DFT results

molybdenum boride Mo$_4$B (#59) by DFT (r2SCAN) -> magnetic moment per atom 0.0 Bohr magnetons per atom
Hf$_9$Ta$_{10}$O$_{16}$H$_{13}$ (#119) by r²SCAN+rVV10 -> cell volume per atom 10 Å^3/atom
Ti3O5 (P-1) by r²SCAN+U -> density 4.24 g/cm³ [experimental value: Ti3O5 (monoclinic, C2/m): density 4.24 g/cm³ (X-ray density)]
Cs4Sb2IBrCl10 (P4mm), (201) surface by DFT (r2SCAN) (remark: may be polar) -> surface energy σ 0.1 J/m2
Cs8VAs14O3F (P1), (10-1) surface by r²SCAN+rVV10 -> surface energy σ 0.2 J/m2
Ni-Al compound NiAl$_6$ (#139), spin polarisation off by DFT (r2SCAN) -> cell volume per atom 16 Å^3/atom
cobalt silicide Co$_5$Si$_3$ (#140), (112)-oriented surface by DFT (r2SCAN) -> work function 4.8 eV
gallium niobium oxide GaNbO$_4$ (#12) by AFQMC on cohesion (against r²SCAN) -> AFQMC correction to the cohesive energy 0.01 eV atom⁻¹
GaAlO3 (R-3) by DFT (r2SCAN) -> density 5.30 g/cm³, energy above the lowest-energy combination of other phases 13 meV atom⁻¹, atomization energy per atom 5.68 eV atom⁻¹
Cr-Co-Ga compound Cr$_2$CoGa (#99) by DFT (r2SCAN) -> largest site-resolved magnetic moment 2.72 Bohr magnetons, J$_s$ 0.03 T, abs((N_↑ − N_↓)/(N_↑ + N_↓)) at E$_F$ 48 % [experimental value: Cr2CoGa (phase not stated): saturation magnetisation 0.0528 T (possibly incomplete atomic order)]
Nb-Mo-Sn compound NbMoSn$_2$ (#13) by DFT (r2SCAN) -> cell volume per atom 26 Å^3/atom
cobalt aluminum silicide Co$_5$AlSi$_2$ (#166) by PBEsol+DMFT at 600 K with a fixed double counting -> magnetic-ion contribution to the states at the poorer edge of the DMFT gap (0 if there is no gap or a wide band sets it) 0.00 %
zinc indium chromium sulfide Zn$_2$InCrS$_5$ (#14) by r²SCAN+rVV10 (remark: the magnetic order is undecided) -> magnetic moment per atom 0.3 Bohr magnetons per atom
SrMnGe2O6 (C2/c) by r²SCAN+U -> cell volume per atom 13 Å^3/atom
vanadium chromium carbide VCr$_2$C$_2$ (#63), spin polarisation off by DFT (r2SCAN) -> cell volume per atom 9 Å^3/atom [experimental value: VCr2C2 (Cmcm): volume 9.27 Å³/atom (diffraction)]
La$_2$SbO$_5$ (#14) by r²SCAN+rVV10 -> magnetic moment per atom 0.0 Bohr magnetons per atom
Zn$_2$PN$_3$ (#9) by AFQMC on cohesion (against r²SCAN) -> AFQMC correction to the cohesive energy 0.03 eV atom⁻¹
LiBiCdGeTe$_4$ (#47) by r²SCAN+rVV10 -> density 6.71 g/cm³, energy above the lowest-energy combination of other phases 108 meV atom⁻¹, atomization energy per atom 2.80 eV atom⁻¹, Fermi-level density of states 0.06 per eV per atom
Ge$_3$MoN$_4$ (#166) by DFT (r2SCAN) -> magnetic moment per atom 0.0 Bohr magnetons per atom
CuIn$_2$Si$_2$N$_5$ (#4) by r²SCAN+rVV10 -> cell volume per atom 12 Å^3/atom
Ni-Rh-Zn compound Ni$_2$Rh$_2$Zn (#139), double counting: fixed, bands: r2scan, kelvin: 600 by r²SCAN+DMFT at 600 K with a fixed double counting, paramagnetic -> paramagnetic DMFT band gap 0.0 eV, maximum instantaneous local moment along a single axis (DMFT) 1.16 Bohr magnetons
strontium magnesium indium oxide SrMgIn$_2$O$_5$ (#55) by DFT (r2SCAN) -> cell volume per atom 13 Å^3/atom
iridium vanadium oxide Ir$_3$V$_2$O$_{10}$ (#136), double counting: following, bands: r2scan, kelvin: 600 by r²SCAN+DMFT at 600 K -> magnetic-ion contribution to the states at the poorer edge of the DMFT gap (0 if there is no gap or a wide band sets it) 0.00 %
nickel cobalt tin oxide NiCo$_2$SnO$_6$ (#146) by r²SCAN+U+rVV10 -> formation energy -1.4 eV atom⁻¹